Computed values

CaMnNiGe2 (P4/nmm) | r2SCAN meta-GGA | RMS Fermi velocity v_F,rms: 4.23 10⁵ m/s
HgOs3O9 (#164) | r2SCAN meta-GGA | total magnetic moment per atom: 0.00 μ_B/atom
SrLaPt2Sb2 (#187) | GGA-PBEsol | volume: 25.5 Å³ per atom
LiAgO2 (#62) | r2SCAN+rVV10 | theoretical E_g: 0.35 eV
RbNaH2 (#129) | r2SCAN+rVV10 | volume: 20.1 Å³ per atom
PbLaO2Cl (Cmcm) | r2SCAN meta-GGA | theoretical E_g: 3.51 eV
BaHgO2 (#166) | r2SCAN, of the electrons alone, at long wavelengths | refractive index: 1.851 | birefringence magnitude: 0.270
Li5NbO5 (C2/m) | r2SCAN+rVV10 | total magnetic moment per atom: 0.00 μ_B/atom
MoIrB (#189) | GGA-PBE | density: 13.65 g/cm3 | signed distance to the hull of all other phases (positive above): 214 meV/atom | cohesive energy per atom: 6.84 eV atom⁻¹ | density of states at the Fermi level: 1.00 per eV per atom
AcInSe2 (#166) | r2SCAN meta-GGA | heat of formation: -1.54 eV atom⁻¹
Mg2ZnP2 (#156) | HSE06 hybrid DFT | volume: 18.4 Å³ per atom
LuNiSn4 (Cmcm) | r2SCAN meta-GGA | average 700–1350 nm optical absorption per particle volume for a small spherical nanoparticle in water: 3.8 μm² per μm³ | average 400–700 nm optical absorption per particle volume for a small spherical nanoparticle in water: 12.8 μm² per μm³
Pb3InSe3Cl (#160) | r2SCAN with spin-orbit coupling | single-axis share of the spin texture at the conduction band minimum in r²SCAN: 50 % | r2SCAN spin splitting at the conduction band minimum: 225 meV | fraction of the valence-band-edge spin texture along a single axis (r2SCAN): 50 % | r2SCAN spin splitting at the valence band maximum: 83 meV | r²SCAN conduction-band-edge Rashba constant: 3.10 eV Å
calcium thiocyanate (#71) | r2SCAN+rVV10 | lowest zone-center optical phonon frequency: -26 1/cm | frequency of the highest optical mode at the Γ point (LO–TO splitting included): 2146 1/cm
scheelite-type silver pertechnetate (#88) | r2SCAN+rVV10 | volume: 13.1 Å³ per atom [experiment: volume = 13.84 Å³/atom (100 K, diffraction)]
samarium calcium oxyborate (#8) | r2SCAN meta-GGA | heat of formation: -3.22 eV atom⁻¹
hafnium nitride chloride (#59) | PBE+D3 | heat of formation: -1.90 eV atom⁻¹
Li2TiGeB2O8 (I-4) | r2SCAN meta-GGA | theoretical E_g: 4.46 eV
SrIn2 (#194) | r2SCAN+rVV10 | free-carrier plasma frequency along the direction where it is highest: 1.77 eV | range of the plasma energy ħω_p over all directions (highest minus lowest): 0.62 eV
Na2BaTeCl2 (P-3m1) | vdW-DF-cx | density: 3.70 g/cm3
Fe4AlB4 (Immm) | r2SCAN meta-GGA | volume: 8.6 Å³ per atom
DyPt3Ga2 (P63/mmc) | r2SCAN meta-GGA (remark: 4f moments left out) | total magnetic moment per atom: 0.00 μ_B/atom
PdCdSb (#216) | r2SCAN meta-GGA | total magnetic moment per atom: 0.00 μ_B/atom
rock-salt thallium(I) bromide (#225) | r2SCAN meta-GGA | low-frequency dielectric constant: 17.4 [experiment: TlBr (CsCl type, Pm-3m): static permittivity = 30 (at 0.5-1 MHz)]